r2SCAN+rVV10 run on SiF4 adsorbed on amorphous HfO2 with 6.7 OH per nm², coverage 0.84 per nm², intact (remark: one small patch, and a learned potential made the glass) finished: shortest F_ads–Hf_surf bond distance = 2.17 Å, shortest Si_ads–O_surf bond distance = 1.80 Å, d_min(H···F) for O-H···F hydrogen bonds donated by the surface = 1.63 Å, largest Si-F bond length change upon adsorption = 0.237 Å
r2SCAN on r2SCAN+rVV10 geometries run on bare Mo(110) slab, I atom (bonded to 3 Mo of the surface) of reacted EtI (split into C2H5 (on Mo) and I (on Mo)), adsorbed at an areal density of 0.89/nm² (remark: other products may be lower) finished: Bader atomic charge q(I) in the electronic ground state = -0.47 e, Bader atomic charge q(I) in the core-hole final state, hole charge counted = -0.10 e, gain in QTAIM electron population of the adsorbate due to the core hole (exaggerates the charge transfer) = 0.65
RPBE//rev-vdW-DF2 run on BH2OC(CH3)(CHC(CH3)(O))* → BH2* + acac* on Cu(111), acac: acetylacetonate (remark: not checked against measurements) finished: reaction energy at infinite separation of the adsorbed species = 0.81 eV
r2SCAN on HSE06 geometries run on 4H-SiC, Si-site Fe, 4H polytype, charge -2, spin 2, on the hexagonal site of Si, about Cs symmetry, nucleus: Si with 4 C at 1.82 to 1.91 Å, 3.07 Å from the atom with the most spin, mean of 3 alike (remark: sensitive to the k-mesh) finished: N↑ − N↓ in the atom's Voronoi cell = 0.024 electrons
RPBE ΔSCF on r2SCAN+rVV10 geometries run on bare Ta(110) slab, C atom (in C2H5S; bonded to 2 H, C and S) of reacted EtSH (split into C2H5S (on Ta) and H (on Ta)), adsorbed at an areal density of 0.81/nm² (remark: its lab check passed, but had no case like this; other products may be lower) finished: C 1s BE (vs. E_F, one-point calibration to experiment) = 285.03 eV
HSE06 on r2SCAN geometries run on amorphous In-Zn mixed oxide with a molar In-to-Zn ratio of 1:5, O atom (bonded to 1 In and 3 Zn at 1.93 to 2.14 Å), non-defective cell, melt-quench realization 2 (remark: such values missed their lab check; a learned potential made the glass) finished: oxygen-17 quadrupolar coupling C_Q = 1.73 MHz
PBE0-D3(BJ)/SMD//B3LYP-D4 run on the aqueous oxidation of the Ge-Te bond of GeH2(OH)-TeGeH3 (a cluster model of GeTe) by Br2, 3 further explicit waters, etchant at 1 mol/L, multistep oxidation (remark: this method missed its lab check; the change with temperature is unreliable; rough, as its top isn't a saddle) finished: log10 of the reaction rate per bond in 1/s from the Eyring equation at 80 °C with 1 M etchant = 7.7
r2SCAN+rVV10 run on amorphous SiO2 with 1.4 × 10¹⁴ free OH groups/cm², etch step (*O)3Si(OH) + HF(g) + H2O(g) → (*O)2SiF(OH) + *OH + H2O(g) (HF breaking the Si-O back bond, with H2O as the proton's relay), Si site with initial Si-O bond lengths of 1.62, 1.63, 1.65 and 1.66 Å, cleavage of the 1.66 Å bond, 1.45 nm² surface cell (remark: not checked against measurements; one patch of a glass that a learned potential made; one site of one small amorphous model; other bonds change too; the surface is metastable, as it has a lower form) finished: reaction energy from separated reactants to separated products = -2.09 eV, desorption energy E_des of the volatile product = 0.70 eV
r2SCAN+rVV10 run on polar Pca2₁ HfO2 with cation-site fractions of 6.25% Sc and 6.25% Ta, unstressed, disorder represented by a single Hf28Sc2Ta2O64 quasirandom cell (remark: not checked against measurements) finished: unit-cell dimension a = 5.223 Å, cell parameter b = 5.006 Å, cell length c = 5.035 Å
RPBE//rev-vdW-DF2 run on bond-breaking step that turns adsorbed CH3C(CH2)CH3 into adsorbed CH3C(CH2)CH2 plus hydrogen adatom on Al/Sc-terminated Al3Sc(111) finished: forward activation barrier from the adsorbed reactant = 0.84 eV, transition-state level on the energy profile, with the gas-phase reactant as zero = 0.91 eV
HSE06 run on an adatom of K on free-standing monolayer GaS finished: equilibrium charge state at midgap = 1 e, most positive stable charge state = 1 e, stable charge state, min. = -1 e
DD-RSH-CAM run on B-Nb2O5 (C2/c), Nb-site Ca finished: (-1/-2) CTL above the VBM = 1.61 eV, (-1/-2) CTL below the CBM = 3.35 eV, (-2/-3) CTL above the VBM = 2.20 eV, (-2/-3) CTL below the CBM = 2.76 eV
r2SCAN run on CuAu-I Ga0.5Al0.5As, Ar interstitial defect, ordered alloy finished: nearest-neighbor Ar-Al distance (charge state 0) = 2.55 Å
LC-ωPBE-D3(BJ)/SMD//B3LYP-D4 with no outer waters run on aqueous conversion of [Ta(C3H6NO3)(OH)4] (octahedral, singlet, ligand bound by 1 alcohol O and 1 carboxyl O, protonated at amine N) to [Ta(C3H5NO3)(OH)3] (octahedral, singlet, ligand bound by 1 alcohol O, 1 amine N and 1 carboxyl O), balanced by liquid water; ligand, in any protonation state: L-serinate (remark: not checked against measurements) finished: standard ΔG at 25 °C = -12.5 kJ mol⁻¹
ωB97M-V//ωB97X-D3(BJ) run on gas-phase dissociative electron attachment e⁻ + AcOnBu → CH3CH2CH2CH2OCO + CH3⁻, parent molecule: butyl acetate (remark: not checked against measurements) finished: 0 K thermochemical limit for the reaction = 3.99 eV
B3LYP-D4/C-PCM run on first intermediate in the aqueous cleavage of the Ge-H bond of Ge(OH)3-H by F⁻, 3 further explicit waters, etchant at 1 mol/L, associative path; at this point: adduct finished: length of the Ge–H bond to the leaving group = 1.534 Å, Ge-F bond length (entering group) = 1.945 Å, ∠(new ligand–central atom–leaving group) = 89 °
RPBE//rev-vdW-DF2 run on the reaction SiH2N(CH3)2* → SiHN(CH3)2* + H* on Si-terminated tetragonal WSi2(112) (remark: not checked against measurements; the surface itself rearranges) finished: reaction energy at infinite separation of the adsorbed species = -0.12 eV
r2SCAN ΔSCF on r2SCAN+rVV10 geometries run on bare β-Si3N4(0001), S atom (in C2H5S; bonded to C, and to N and Si of the surface) of reacted EtSH (split into C2H5S (on N and Si) and H (on Si)), coverage 0.67 per nm² (remark: its lab check passed, but had no case like this; the surface is metastable, as it has a lower form; other products may be lower) finished: BE(S 2p3/2) relative to E_vac of the surface prior to adsorption (single-line experimental calibration) = 170.54 eV
HSE06 (relaxed in HSE06) + transition-state theory with r2SCAN prefactors run on oxygen vacancy in 1:1:4 amorphous In-Ga-Zn oxide (In:Ga:Zn cation ratio), 156-atom model no. 3 (remark: a learned potential made the glass; not checked against measurements; the highest saddle's energy is only estimated) finished: activation energy for defect diffusion (charge +2, 100–400 °C) = 1.41 eV, common logarithm of the pre-exponential diffusion constant D₀ in cm² s⁻¹, charge state +2, 100 to 400 °C = -1.4
r2SCAN run on amorphous InGaZnO4, Ga atom (neighbours O at 1.79, 1.87 and 1.87 Å; nearest metal Zn at 2.76 Å; 1.72 Å from the defect) with the most spin in its sphere at an O vacancy (charge +1; the missing O was bonded to 2 Ga and 1 Zn; nearest metals Ga at 1.7 Å, Zn at 1.9 Å, In at 2.8 Å, Ga at 2.8 Å and In at 3.4 Å) (remark: not checked against measurements; a learned potential made the glass; this method's Ga and In couplings were 30 to 70% too small in two measured radicals; the isotropic part lacks core polarization; this form is never the stable one in HSE06) finished: a_iso for ⁶⁹Ga = 1423 MHz, ⁶⁹Ga principal HFCC (smallest in magnitude) = 1350 MHz, intermediate-magnitude principal value of the ⁶⁹Ga hyperfine tensor = 1352 MHz, largest-magnitude ⁶⁹Ga A-tensor principal component = 1566 MHz
HSE06 (partly with r2SCAN force constants) + T-matrix and Boltzmann transport run on ZnO, Zn-site Ca, electrically neutral, 1x10^20 defects/cc (remark: the same calculation in r2SCAN missed its lab check; the longest shear waves are probably too slow) finished: avg. phonon-defect scattering rate (ΔIFC only, f = 0.5 THz) = 0.051 ns⁻¹, avg. phonon-defect scattering rate (ΔIFC only, f = 1 THz) = 0.66 ns⁻¹
PBE0-D3(BJ) on r2SCAN+rVV10 geometries run on hydrogenated amorphous SiCN with 39 atomic percent hydrogen (simulated as Si36N22C28H54), reaction Si-N + HF → Si-F + H-N of one molecule with one Si-N bond, for one typical 1.72 Å bond joining the target Si (neighbors: 3 N, 1 C) to the leaving N (neighbors: 1 H, 2 Si, angles to this bond 118° and 128°) (remark: barely checked against measurements; the glass is a bond-switching model; other bonds change too; probably about 0.2 eV too low, to judge by coupled cluster on molecules; the highest of 3 saddles; a higher saddle may lie on the way) finished: TS energy (relative to the isolated molecule and bare glass) = 0.78 eV, barrier height from the molecule's lowest-energy configuration adjacent to the bond = 1.08 eV
PBE0-D3(BJ)//ωB97X-D3(BJ) run on gas-phase ion-pair formation e⁻ + Me2C=CH2 → CH3C(CH2)2⁺ + H⁻ + e⁻, parent molecule: isobutene (remark: not checked against measurements) finished: 0 K thermochemical limit for the reaction = 10.95 eV
r2SCAN run on ZrIrSn (P-62m) finished: length of lattice vector a = 7.314 Å, cell length c = 3.745 Å [measured: a = 7.32, c = 3.661 Å (diffraction)]